First-principles data

formula & symmetry & functional & result & experimental value \\
\hline
rock-salt OZn & #225 & PET-OMAD-S (machine-learned potential) & polycrystalline P-wave velocity 6.195 km/s; isotropic aggregate V_S 3.202 km/s; θ_D^el 500.2 K & OZn (P63mc): longitudinal speed of sound = 5.96 km/s (Voigt-Reuss-Hill average of measured elastic constants), transverse speed of sound = 2.84 km/s (293 K); OZn (wurtzite, P63mc): Debye temperature = 416 K (calorimetric, low-temperature limit) \\
BaLa3Al8 & P3m1 & PET-MAD-S 1.6 (machine-learned potential) & C44 37.43 GPa; Poisson's ratio (Voigt–Reuss–Hill average) 0.242; polycrystalline P-wave velocity 4.457 km/s; isotropic aggregate V_S 2.602 km/s; θ_D^el 301.4 K & - \\